Crystal, Symmetry, System, expt., Theory, Remark, Result
ZrSiC2, P3m1, +1% biaxial strain in the (0001) plane, -, MACE-MPA-0 (machine-learned potential), -, "energy relative to the unstrained cell 2.125 meV/atom; mean in-plane stress, positive in tension 2.457 GPa"
SrCr2As2, I4/mmm, -, "ordered moment = 1.9 μB (for Cr, give or take 0.1, at 12 K, by neutron diffraction, on a polycrystal)", DFT (r2SCAN), doubtful: it relaxed to a cell whose proportions differ from the given one's by over 8%, density of states within about 0.2 eV of the Fermi level 0.642 states/eV per atom; largest spin moment on one atom 3.433 μB
BiInO2Se, I4mm, -, -, SevenNet-0 (machine-learned potential), -, lowest optical phonon at the zone centre (negative if imaginary) -54.11 cm⁻¹
HgPbBi2, P3m1, -, -, DFT-PBEsol, -, density 8.884 g/cm³; mean distance to the nearest neighbour 2.928 Å; lattice constant a 4.856 Å; lattice constant c 7.559 Å; mean distance from the Pb site to its 4 nearest neighbours 3.056 Å
WMo₃SSe₇, "P3m1, no. 156", -, -, PBE+D3(BJ), -, calculated band gap 0.58 eV
β′-ZnAg, Pm-3m, -, C11 = 101.9 GPa (ultrasonic pulse-echo data of Matsuo 1980), WC, -, density of states within about 0.2 eV of the Fermi level 0.236 states/eV per atom; mean Fermi velocity 14.35 10⁵ m/s; shear modulus (Hill average) 32.62 GPa; Young's modulus (Hill average) 90.10 GPa; elastic constant C11 133.9 GPa; elastic constant C12 122.7 GPa
Li₂InPb, "Fm3̄m, no. 225", -, -, DFT (r2SCAN), -, volume 20.7 Å³ per atom
HfSi₅N₈, "Pm, no. 6", -, -, GLLB-SC, -, mean electron effective mass 0.92 electron masses
vanadium(IV) sulfide, -, "atomically thin sheet, +2% biaxial strain in its plane", -, DFT-PBE, -, ionization potential 5.96 eV
cubic Sr2NiWO6, Fm-3m, -, "Sr2NiWO6 (tetragonal B-site ordered double perovskite, I4/m): ordered moment = 1.9 μB (for Ni, 1.5 K, neutron powder diffraction)", hybrid DFT (HSE06), -, largest spin moment on one atom 1.733 μB
Fe₂Pt₃Ni₃, "P4mm, no. 99", -, -, revTPSS, -, density of states within about 0.2 eV of the Fermi level 0.803 states/eV per atom; spin polarisation near the Fermi level -52.52 %; largest spin moment on one atom 3.098 μB
wurtzite CdSe, P63mc, +1% uniaxial strain along [0001], "unstrained CdSe (P63mc): a = 6.05 Å; unstrained CdSe (cadmoselite, wurtzite type, P63mc): density = 5.66 g/cm³ (X-ray density)", DFT-PBE, -, lattice constant a 4.375 Å; lattice constant c 7.232 Å; density 5.303 g/cm³; mean distance to the nearest neighbour 2.687 Å; shortest distance from Se to its first shell of neighbours 2.687 Å; longest distance from Se to its first shell of neighbours 2.699 Å
alpha-quartz SiO2, P3221, -, "volume = 12.58 Å³/atom (298 K, diffraction)", rigid-ion Morse (force field), -, volume 12.7 Å³ per atom
ordered Ge₂.₅Si₀.₅N₄, "R3̄m, no. 166", "+2.25% biaxial strain in the (11-20) plane, other dimensions held", -, DFT-PBE, -, "mean in-plane stress, positive in tension 11.98 GPa"
BiNbTe₄, "Imma, no. 74", "+1% biaxial strain in the (010) plane, other dimensions held", -, DFT (r2SCAN), -, "energy relative to the unstrained cell 1.168 meV/atom; mean in-plane stress, positive in tension 0.600 GPa"
SbVS₄, "P3m1, no. 156", -, -, PBE+D3(BJ), -, lattice constant a 3.468 Å; lattice constant c 11.45 Å; density 4.190 g/cm³; mean distance to the nearest neighbour 2.495 Å
NbMoNi₄Al₂, "P4/mmm, no. 123", +1.5% shear strain between [001] and [100], -, DFT-PBE, -, density of states within about 0.2 eV of the Fermi level 0.601 states/eV per atom
ordered AlTe₀.₅Se₀.₅, "P6₃mc, no. 186", -, -, rev-vdW-DF2, -, hole mass (harmonic mean over directions) 0.335 m_e; shear modulus (Hill average) 15.97 GPa; Young's modulus (Hill average) 39.98 GPa; elastic constant C11 77.76 GPa; elastic constant C12 20.66 GPa
W₆Mo, "Fmmm, no. 69", +1% biaxial strain in the (010) plane, -, GFN1-xTB (tight binding), -, "energy relative to the unstrained cell 4.715 meV/atom; mean in-plane stress, positive in tension 4.313 GPa"
AgCu₃Al, "R3m, no. 160", -, -, DFT-PBE, -, volume 14.0 Å³ per atom
RuIr2NbO8, Cmmm, -, -, DFT (LDA), -, formation energy -1.68 eV per atom
ordered GeS₀.₁₂₅Te₀.₈₇₅, "Pmmm, no. 47", -, -, PET-OMAD-S (machine-learned potential), -, formation energy -0.10 eV per atom
TaNbC2, Imm2, -, -, DFT-PBE, -, density of states within about 0.2 eV of the Fermi level 0.838 states/eV per atom; mean Fermi velocity 3.143 10⁵ m/s
dicobalt phosphide, "Pnma, no. 62", -, volume = 10.92 Å³/atom (diffraction), PET-OMat-S (machine-learned potential), -, volume 10.7 Å³ per atom
lithium orthogermanate, "P1̄, no. 2", +2% biaxial strain in the (001) plane, -, PBE0@PBE, -, calculated band gap 6.49 eV
Sr₂ScBiO₆, "P4/mmm, no. 123", -, -, SevenNet-0 (machine-learned potential), -, formation energy -2.38 eV per atom
ordered Sn₀.₂₅Si₀.₂₅Ge₀.₅, "Cm, no. 8", -1% biaxial strain in the (001) plane, -, PBE0, -, calculated smallest direct gap 1.253 eV
LuScSi₂O₇, "C2, no. 5", at 8 GPa, -, DFT (r2SCAN), -, calculated smallest direct gap 5.554 eV
ScBa₂NbO₆, "P4/mmm, no. 123", +0.8% biaxial strain in the (001) plane, -, MACE-MPA-0 (machine-learned potential), -, volume 14.7 Å³ per atom
PbHg₆Se₇, "R3m, no. 160", on the lattice of PbHg6S7, -, DFT-PBE, -, mean distance to the nearest neighbour 2.619 Å; mean distance from the Se site to its first shell of neighbours 2.630 Å
PdNiGe2, P21/m, -, -, DFT-PBE, -, density of states within about 0.2 eV of the Fermi level 0.358 states/eV per atom
Au₂HgSiTe₄, "I4̄2m, no. 121", -, -, MACE-MPA-0+D3(BJ) (machine-learned potential), -, lowest optical phonon at the zone centre (negative if imaginary) 13.89 cm⁻¹